Simulation summary

## B2NAs (P-3m1)
rVV10 results
mean atomic volume: 11.9 Å3/atom

## siderite (FeCO3) (R-3c), +3% uniaxial strain along [1-100]
PET-OMat-S (machine-learned potential) results
mean atomic volume: 10.3 Å3/atom
measured: unstrained FeCO3 (R-3c): volume = 9.75 Å³/atom (diffraction)

## calcite-type scandium orthoborate (R-3c), P = 1.5 GPa
PBE results
mean atomic volume: 10.2 Å3/atom
measured: ScBO3 (R-3c) at ambient pressure: volume = 9.93 Å³/atom (diffraction)

## InRbS<sub>2</sub> (P6<sub>3</sub>/mmc)
MACE-MPA-0 (machine-learned potential) results
mean atomic volume: 25.9 Å3/atom
measured: InRbS2 (C2/c): volume = 29.33 Å³/atom (diffraction)

## Mo (Im-3m)
PBE results
mean atomic volume: 15.8 Å3/atom
measured: volume = 15.57 Å³/atom (diffraction)

## Ga<sub>12</sub>Gd<sub>4</sub>Pt (Im-3m)
PBE+U results
mean atomic volume: 19.3 Å3/atom

## ordered AlP<sub>0.25</sub>As<sub>0.75</sub> (Pmm2)
PBEsol results
mean atomic volume: 22.3 Å3/atom

## ordered Ge<sub>0.25</sub>Si<sub>0.75</sub>O<sub>2</sub> (Cmmm), +1.5% biaxial strain parallel to (010)
PET-MAD-S 1.6 (machine-learned potential) results
mean atomic volume: 8.4 Å3/atom

## Mo<sub>3</sub>Nb (Cmmm), ε_[010] = +1%, uniaxial
optB88-vdW results
mean atomic volume: 16.4 Å3/atom

## NbAsO<sub>5</sub> (niobyl arsenate) (Cc)
PBE results
mean atomic volume: 12.6 Å3/atom

## GePtZr (F-43m)
PET-OMat-S (machine-learned potential) results
mean atomic volume: 19.9 Å3/atom
measured: GePtZr (Pnma): volume = 16.91 Å³/atom (295 K, diffraction)

## body-centered cubic columbium
r2SCAN results
mean atomic volume: 18.0 Å3/atom
measured: volume = 17.98 Å³/atom (diffraction)

## MoW<sub>2</sub> (Fmmm), ε_[100] = -3%, uniaxial
EAM (force field) results
mean atomic volume: 15.6 Å3/atom

## AlGa<sub>2</sub>N<sub>2</sub>P (P3m1), -0.75% biaxial strain parallel to (0001)
r2SCAN results
mean atomic volume: 13.6 Å3/atom

## HgSSeZn (R3m), +3% biaxial strain parallel to (0001)
PBEsol results
mean atomic volume: 24.7 Å3/atom

## GaGeO<sub>6</sub>Ta (P4<sub>2</sub>nm), P = 7.5 GPa
SevenNet-0 (machine-learned potential) results
mean atomic volume: 10.3 Å3/atom